{"formula": "SiC", "sg": "P3m1", "case": "Br-for-C substitution (site 5 of 5), 1 in every 20 substituted", "xc": "DFT-LDA", "remark": "doubtful: it includes the strain energy of another functional's geometry", "substitution energy [eV]": 4.93}
{"formula": "intermetallic SrCuBi", "sg": "R3m", "case": "Ni-for-Cu substitution (7-fold site), 1 in every 8 substituted", "xc": "mBEEF", "remark": "doubtful: it includes the strain energy of another functional's geometry", "substitution energy [eV]": 0.23}
{"formula": "intermetallic Zr4PtCu", "sg": "I422", "xc": "GGA-PBEsol", "elastic stiffness coefficient c33 [GPa]": 191.8, "elastic stiffness coefficient c44 [GPa]": 35.08, "ν_H": 0.394, "v_L (polycrystal) [km/s]": 4.423, "isotropic aggregate V_S [km/s]": 1.849, "Θ_D (elastic) [K]": 233.2}
{"formula": "VPt3Se5Te3", "sg": "P3m1", "case": "S substituting for Te (site 2 of 3), 1 in 9", "xc": "r2SCAN+D3(BJ)", "length of lattice vector a [angstrom]": 3.783, "c [angstrom]": 21.39, "⟨d⟩ from the doped site to its 3 NNs [angstrom]": 2.400, "change in average atomic volume [%]": -0.781}
{"formula": "intermetallic PtAuAg2", "sg": "C2/m", "xc": "HSE", "remark": "doubtful: it includes the strain energy of another functional's geometry", "formation energy from the elements [eV per atom]": -0.05}
{"formula": "hexagonal Ni3In", "xc": "TPSS", "remark": "doubtful: it includes the strain energy of another functional's geometry", "formation energy from the elements [eV per atom]": -0.08, "measured": "formation enthalpy -46.93 kJ/mol (298.15 K, experimental value quoted from Schmid)"}
{"formula": "BaCoGa4", "sg": "Pmma", "case": "neutral Ga vacancy (7-fold site), 24-atom cell, from the pure elements", "xc": "optPBE-vdW", "remark": "doubtful: it includes the strain energy of another functional's geometry", "energy of formation [eV]": 1.20}
{"formula": "BaPdAlSi2 (barium palladium aluminum silicide)", "sg": "I-4m2", "case": "(100) slab, 6.4 Å slab", "xc": "GGA-PBEsol", "E_surf [J/m2]": 1.04}
{"formula": "BaCaMg2P2H2", "sg": "Imma", "xc": "GGA-PBEsol", "average volume per atom [Å³/atom]": 19.0}
{"formula": "CrAg3S4 (chromium silver sulfide)", "sg": "I-42m", "xc": "HISS", "largest single-site spin moment (m_max) [Bohr magnetons]": 2.184}
{"formula": "cubic LaMn7O12", "case": "neutral O-site vacancy, periodic cell with 40 atoms", "xc": "r²SCAN", "avg. 1NN radial relaxation around the defect (+ outward, − inward) [angstrom]": -0.027, "largest displacement of a host atom [angstrom]": 0.154}
{"formula": "CdS (cadmium sulfide)", "sg": "P42/mnm", "xc": "N12-SX", "calculated energy gap [eV]": 2.36, "measured": "CdS (wurtzite, P63mc): band gap 2.42 eV (at Γ)"}
{"formula": "Sr2TcO4 (strontium technetium oxide)", "sg": "I4/mmm", "case": "(001) slab, 12.8 Å slab", "xc": "GGA-PBEsol", "density of states within about 0.2 eV of the Fermi energy [states/eV per atom]": 0.336}
{"formula": "Ba2Cu4SnGe3 (barium copper tin germanide)", "sg": "P-4m2", "case": "neutral Ba-site vacancy, periodic cell with 30 atoms", "xc": "r2SCAN+SOC", "density of states within about 0.4 eV of the Fermi energy [states/eV per atom]": 0.483}
{"formula": "intermetallic CaAuZn2", "sg": "P21/m", "xc": "MACE-MPA-0 (machine-learned potential)", "average volume per atom [Å³/atom]": 20.0}
{"formula": "HfTiTa2Ge2 (hafnium titanium tantalum germanide)", "sg": "I4mm", "case": "(100) slab, 3.8 Å slab", "xc": "GGA-PBEsol", "calculated energy gap [eV]": 0.00}
{"formula": "Tl2ReCl2Br4", "sg": "C2/m", "case": "(001) slab, 17.7 Å slab", "xc": "r²SCAN", "remark": "not the ground state", "ionisation energy [eV]": 6.11}
{"formula": "PdP3 (palladium phosphide)", "sg": "Im-3", "case": "Se-for-P substitution, 1 in every 24 substituted", "xc": "TM", "density of states within about 0.4 eV of the Fermi energy [states/eV per atom]": 0.391}
{"formula": "NaBa4CuC2O10", "sg": "I-42m", "case": "neutral Ba-site vacancy, periodic cell with 36 atoms", "xc": "r²SCAN", "calculated ε(lowest unoccupied) − ε(highest occupied) [eV]": 0.784}
{"formula": "Ca3In3Sn2", "sg": "Cmcm", "xc": "GGA-PBEsol", "Θ_D (elastic) [K]": 203.8}
{"formula": "intermetallic Co2Ag2Cu", "sg": "C2/m", "xc": "GGA-PBEsol", "formation energy from the elements [eV per atom]": 0.32}
{"formula": "MnGeS4", "sg": "C2/m", "case": "sheet, 1 layer", "xc": "HSE", "net spin moment [μ_B/atom]": 0.50}
{"formula": "Pd2In3", "sg": "P-3m1", "case": "Cd substituting for In (6-fold site), 1 in 18", "xc": "vdW-DF-cx", "density of states within about 0.4 eV of the Fermi energy [states/eV per atom]": 0.284}
{"formula": "ordered Ga0.75Al0.25P", "sg": "C2221", "case": "In-for-Al substitution, 1 in every 8 substituted", "xc": "GGA-PBEsol", "substitution energy [eV]": 0.87}